Computed values

At the GLLB-SC level, Cd5ZnSSe5 [P3m1] shows a calculated smallest direct gap of 1.420 eV.

According to WC, germanium diselenide (GeSe<sub>2</sub>) [Fdd2] (+1.8% shear strain between [100] and [010]) has a calculated smallest direct gap of 1.633 eV. Experiment gives unstrained GeSe2 (P21/c) a band gap of 2.5 eV (crystalline).

At the HSE06 level, ordered Mg<sub>0.5</sub>Cd<sub>0.5</sub>Se [I-42d] shows a calculated smallest direct gap of 2.505 eV.

According to rev-vdW-DF2, dinitrogen monoxide (N<sub>2</sub>O) [Pnma] (+2.25% shear strain between [001] and [100]) has a calculated smallest direct gap of 5.754 eV.

At the PBEsol level, ordered Cd<sub>0.75</sub>Hg<sub>0.25</sub>S<sub>0.5</sub>Se<sub>0.5</sub> [R3m] (+1.6% biaxial strain in the (11-20) plane) (remark: doubtful: the gap is so narrow that the bands may be crossed or inverted) shows a calculated smallest direct gap of 0.041 eV.

According to B1WC, ordered Mg<sub>0.75</sub>Zn<sub>0.25</sub>S [P-43m] has a calculated smallest direct gap of 3.938 eV.

According to GW (G₀W₀@r2SCAN), C<sub>15</sub>H<sub>10</sub>O<sub>2</sub> [P-1] (at 1 GPa) has a calculated smallest direct gap of 3.385 eV.

At the GW (G₀W₀@r2SCAN) level, ordered CaTe<sub>0.8</sub>Se<sub>0.2</sub> [C2/m] shows a calculated smallest direct gap of 3.727 eV.

At the r2SCAN level, Al<sub>6</sub>GaP<sub>4</sub>As<sub>3</sub> [R3m] (-0.8% biaxial strain in the (0001) plane) shows a calculated smallest direct gap of 2.262 eV.

At the optB86b-vdW+U level, chalcopyrite CuAlSe2 [I-42d] (+3% biaxial strain in the (100) plane, other dimensions held) shows a calculated smallest direct gap of 1.205 eV. When unstrained CuAlSe2 (I-42d) is measured, the band gap is 2.74 eV (single crystal, 77 K, photoreflectance A exciton).

According to LDA, BaSr<sub>2</sub>Ti<sub>3</sub>O<sub>9</sub> [P4/mmm] has a calculated smallest direct gap of 2.047 eV.

At the GW (G₀W₀@PBEsol) level, Ba<sub>2</sub>GaNbO<sub>6</sub> [P4/mmm] (-2.4% uniaxial strain along [100], other dimensions held) shows a calculated smallest direct gap of 2.737 eV.

According to HSE06+D3, C<sub>4</sub>H<sub>12</sub>Al<sub>2</sub>B<sub>12</sub>Cl<sub>12</sub> [P2<sub>1</sub>/c] (at 3 GPa) has a calculated smallest direct gap of 4.390 eV.

At the HLE17 level, K<sub>2</sub>Ag<sub>3</sub>Br<sub>5</sub> [C2/m] shows a calculated smallest direct gap of 3.657 eV.

According to HSE06, CsLi<sub>2</sub>Br<sub>3</sub> [P-4m2] has a calculated smallest direct gap of 5.771 eV, a shear modulus (Hill average) of 8.60 GPa, a Young's modulus (Hill average) of 22.16 GPa, an elastic constant C11 of 31.14 GPa, an elastic constant C12 of 7.80 GPa and an elastic constant C13 of 13.95 GPa.

According to optB88-vdW, HRhS2 [Pmn21] has a calculated smallest direct gap of 0.493 eV.

According to HSE06, Ba2SiO4 [P21/m] (-2.4% biaxial strain in the (100) plane) has a calculated smallest direct gap of 6.184 eV, an energy relative to the unstrained cell of 5.833 meV/atom and a mean in-plane stress, positive in tension of -2.112 GPa.

At the SCAN level, KHSO<sub>3</sub> [P-1] shows a calculated smallest direct gap of 5.425 eV.

At the HSE06 level, ordered PtSe<sub>0.125</sub>S<sub>0.875</sub> [P1] shows a calculated smallest direct gap of 1.322 eV.

According to HSE06, PbCd4S5 [Imm2] has a calculated smallest direct gap of 2.596 eV.

According to HISS, Cd2SeO [P-4m2] has a calculated smallest direct gap of 1.372 eV, a shear modulus (Hill average) of 18.89 GPa, a Young's modulus (Hill average) of 52.34 GPa, an elastic constant C11 of 122.5 GPa, an elastic constant C12 of 71.45 GPa and an elastic constant C13 of 67.84 GPa.

According to OFR2, Cd5OTe4 [I-4m2] (-3.6% uniaxial strain along [001]) has a calculated smallest direct gap of 0.750 eV.

According to PBEsol, RbIF [I4/mmm] has a calculated smallest direct gap of 1.599 eV.

At the r2SCAN-L level, Rb<sub>5</sub>AgO<sub>2</sub>Te [P4/mmm] shows a calculated smallest direct gap of 1.374 eV.